Calculated properties

- InB$_3$P$_4$ [P-4m2]: PBEsol average DOS within approximately ±0.4 eV of the Fermi level 0.134 states/eV per atom
- α-Sn: vdW-DF3-opt1 average DOS within approximately ±0.4 eV of the Fermi level 0.111 states/eV per atom
- Mo$_2$MgO$_5$ [Cmcm], O-site S (next to 1 Mg and 3 Mo), substituted fraction x = 1/30: r2SCAN+D3(BJ)-ATM (remark: doubtful: the cells may differ in a second way, such as a distortion that only some of them made, so their differences needn't come from the stated change) average DOS within approximately ±0.4 eV of the Fermi level 0.327 states/eV per atom
- Sc2PdCu [Fm-3m]: HSE06 average DOS within approximately ±0.4 eV of the Fermi level 0.543 states/eV per atom
- InZn$_7$Ca$_2$ [P-4m2], Zn-site Ni (site 3 of 5), 14.3% Ni doping: HISS average DOS within approximately ±0.4 eV of the Fermi level 0.386 states/eV per atom
- ZnAu$_2$Pt [P4/mmm]: AM05 average DOS within approximately ±0.4 eV of the Fermi level 0.195 states/eV per atom
- Pd$_9$Hf$_2$La [P4/mmm], neutral Pd vacancy (site 3 of 4), supercell of 24 atoms: HSE06 average DOS within approximately ±0.4 eV of the Fermi level 0.114 states/eV per atom
- NbTaCAs [P-6m2], As-site Si (next to 6 Nb), substituted fraction x = 1/8: OFR2 average DOS within approximately ±0.4 eV of the Fermi level 0.327 states/eV per atom
- Ga$_3$PtSr$_3$Ge$_2$ [P31m], neutral Sr vacancy, supercell of 27 atoms: HSE06 average DOS within approximately ±0.4 eV of the Fermi level 0.293 states/eV per atom
- Al$_{16}$Ir$_7$Ti$_6$ [Fm-3m]: r2SCAN average DOS within approximately ±0.4 eV of the Fermi level 0.522 states/eV per atom
- Hf$_2$Ge [I4/mcm]: optB88-vdW average DOS within approximately ±0.4 eV of the Fermi level 0.407 states/eV per atom
- Ga$_4$Au$_2$Sc$_3$ [C2/m], Ga-site Si (next to 1 Au and 2 Ga), substituted fraction x = 1/16: BEEF-vdW average DOS within approximately ±0.4 eV of the Fermi level 0.496 states/eV per atom
- GaCr$_2$C MAX phase [P6$_3$/mmc]: mBEEF average DOS within approximately ±0.4 eV of the Fermi level 0.764 states/eV per atom
- Pd$_3$Co [I4/mmm]: MS1 average DOS within approximately ±0.4 eV of the Fermi level 1.243 states/eV per atom, spin polarisation near the Fermi level -64.35 %, maximum site-projected spin moment 2.311 μ_B [experiment: Pd3Co (alloy, Fm-3m): ordered moment 2 μB (for Co, neutron diffuse scattering)]
- Al$_2$IrCr [Fm-3m], neutral Al vacancy, supercell of 32 atoms: HISS average DOS within approximately ±0.4 eV of the Fermi level 0.151 states/eV per atom, spin polarisation near the Fermi level 14.36 %, cell spin magnetic moment 25.96 μ_B, maximum site-projected spin moment 3.566 μ_B
- Co3AlSi5 [C2/c]: LDA average DOS within approximately ±0.4 eV of the Fermi level 0.491 states/eV per atom
- SnZn$_4$GeSi$_2$As$_8$ [P1]: AM05 average DOS within approximately ±0.4 eV of the Fermi level 0.103 states/eV per atom
- GeSi3C3Sn [P3m1], P substituting for Si (site 2 of 6), 16.7% P: PBEsol average DOS within approximately ±0.4 eV of the Fermi level 0.180 states/eV per atom
- GaIr$_3$Y$_2$ [R-3m]: OFR2 average DOS within approximately ±0.4 eV of the Fermi level 0.630 states/eV per atom
- Ti$_2$CSb [R-3m], C-site B, substituted fraction x = 1/7: r2SCAN average DOS within approximately ±0.4 eV of the Fermi level 0.772 states/eV per atom
- ZrS [P4/nmm], Zr-site Ag, substituted fraction x = 1/16: HISS average DOS within approximately ±0.4 eV of the Fermi level 0.418 states/eV per atom
- Sn$_3$Zn$_5$Sr$_2$ [P4mm], neutral Sr vacancy (next to 4 Sn and 12 Zn), supercell of 30 atoms: r2SCAN average DOS within approximately ±0.4 eV of the Fermi level 0.292 states/eV per atom
- Cu$_4$Ba$_2$GeSb$_3$ [P-4m2], neutral Sb-on-Cu antisite defect (site 1 of 3), supercell of 30 atoms: r2SCAN+SOC average DOS within approximately ±0.4 eV of the Fermi level 0.325 states/eV per atom
- MoHfN [P4/nmm]: AM05 average DOS within approximately ±0.4 eV of the Fermi level 0.424 states/eV per atom